DFT results

According to LDA, WBaSb2 (I4/mmm) (on the lattice of BaCrSb2) has a calculated VBM–CBM gap of 0.00 eV. At the PBEsol level, a sheet of HfMoSe4 shows a ΔHf of -0.82 eV per atom. At the PBEsol level, FeNi (R-3m) (+1.5% biaxial strain in the (0001) plane) shows an average volume per atom of 11.0 Å³/atom. Experiment gives unstrained FeNi (P4/mmm) a volume of 11.49 Å³/atom (diffraction). According to HSE06@PBE, Bi3Tl2LiSe6 (C2/m) (-1.5% biaxial strain in the (010) plane) has a calculated VBM–CBM gap of 0.73 eV.